When tetragonal SrPtGe₃ (I4mm) (at a pressure of 5 GPa) is calculated with HSE06, the average volume per atom is 20 Å³/atom. We ran PET-OMat-S (machine-learned potential) on tetragonal Hf₂Nb₂In (I4/mmm) and found that its average volume per atom is 21 Å³/atom. We ran r2SCAN on orthorhombic BaGa₂Te₄ (Cccm) and found that its average volume per atom is 36 Å³/atom. When rhombohedral Ba₂CuAl (R3m) is calculated with r2SCAN+SOC, the D(E) averaged from about 0.2 eV below to about 0.2 eV above EF is 0.796 states/eV per atom and the average band velocity magnitude at EF is 2.865 10⁵ m/s. When BeZn3SSe3 (P3m1) is calculated with PET-MAD-S 1.6 (machine-learned potential), the single-crystal elastic constant C44 is 29.05 GPa, the Poisson's ratio (Hill) is 0.282, the isotropic aggregate VP is 4.849 km s⁻¹, the transverse elastic wave velocity in the polycrystal is 2.671 km s⁻¹ and the Debye temperature from elastic constants is 323.3 K. When orthorhombic N (Immm) (at a pressure of 6 GPa) is calculated with LDA, the average volume per atom is 12 Å³/atom. We ran HSE06 on orthorhombic Cs₂VI₃F (Immm) and found that its computed band gap is 2.9 eV. We ran r2SCAN+D3(BJ)-ATM on monoclinic Ba₂Sn₃O₈ (C2/m) (ε_biax = +1.5% in the (001) plane, all other strains zero) and found that its computed direct gap Eg,dir is 3.251 eV. When orthorhombic V₃Cr₂W₇ (Immm) ((100) biaxial strain, ε = +2.4%) is calculated with PBEsol, the average volume per atom is 15 Å³/atom. We ran r2SCAN+SOC on LaNbO4 (I41/a) (-0.8% biaxial strain in the (001) plane) and found that its average volume per atom is 14 Å³/atom. Experimentally, unstrained LaNbO4 (C2/c) has a volume of 13.85 Å³/atom (diffraction). When monoclinic ordered K₀.₅Na₀.₅CuTe₀.₇₅Se₀.₂₅ (Cm) is calculated with PET-OMAD-S+D3(BJ) (machine-learned potential), the average volume per atom is 23 Å³/atom. We ran HSE06 on tetragonal PbGeSe₂ (P4/nmm) (with the lattice vectors of PbSnSe₂) and found that its computed direct gap Eg,dir is 0.864 eV. We ran OFR2 on orthorhombic HfMoN₂ (Pnnm) and found that its D(E) averaged from about 0.2 eV below to about 0.2 eV above EF is 0.420 states/eV per atom. We ran r2SCAN on Li2PbGeS4 (I-42m) (-1.2% uniaxial strain along [001]) and found that its wavenumber of the lowest-lying optical phonon at the Brillouin zone centre (negative if imaginary) is 18.54 1/cm, its one-third of the trace of the high-frequency dielectric tensor is 6.713, its mean long-wavelength refractive index is 2.591 and its birefringence (ne − no) is 0.031. When tetragonal Ca₂Sn₂SiP (P4mm) (with the lattice vectors of Ca₂Sn₂AsP) is calculated with HSE06, the D(E) averaged from about 0.2 eV below to about 0.2 eV above EF is 0.318 states/eV per atom. When tetragonal PtPdSi₄ (P4/mmm) (at a pressure of 10 GPa) is calculated with r2SCAN+SOC, the D(E) averaged from about 0.2 eV below to about 0.2 eV above EF is 0.205 states/eV per atom. We ran WC on Ca2PdSe (R-3m) (remark: doubtful) and found that its direction-averaged hole mass mh (harmonic mean) is 0.134 m_e. When cubic MnIrPtAl (F4̄3m) is calculated with WC, the net spin moment is 1.1 Bohr magnetons per atom. When triclinic KBiIn₂I₅Cl (P1) is calculated with PET-MAD-S 1.6 (machine-learned potential), the wavenumber of the lowest-lying optical phonon at the Brillouin zone centre (negative if imaginary) is 26.51 1/cm. When tetragonal MgGa₂Se₄ (P4̄2m) is calculated with PBEsol (remark: without LO-TO splitting), the maximum zone-center phonon frequency (no LO-TO splitting) is 300 1/cm. When SnZrICl5 (P1) is calculated with HSE06, the Hill shear modulus is 3.96 GPa, the VRH Young's modulus is 10.18 GPa, the enthalpy of mixing ΔH_mix from the R3̄ end members SnZrCl₆ and SnZrI₆ is -2.485 meV per atom, the Poisson's ratio (Hill) is 0.284, the isotropic aggregate VP is 2.011 km s⁻¹ and the transverse elastic wave velocity in the polycrystal is 1.105 km s⁻¹. We ran SevenNet-0 (machine-learned potential) on rhombohedral ordered In₀.₆Al₀.₄P₀.₄Sb₀.₆ (R3m) ((0001) biaxial strain, ε = +3%) and found that its wavenumber of the lowest-lying optical phonon at the Brillouin zone centre (negative if imaginary) is 28.98 1/cm. We ran r2SCAN+D4 on monoclinic Ba₂CN₂Br₂ (C2/m) and found that its average volume per atom is 27 Å³/atom. We ran Stillinger-Weber (force field) on tetragonal ordered Cd₀.₂Hg₀.₄Zn₀.₄S (I4̄m2) (with the lattice vectors of CdHg₂Zn₂Se₅) (remark: without LO-TO splitting) and found that its maximum zone-center phonon frequency (no LO-TO splitting) is 392 1/cm.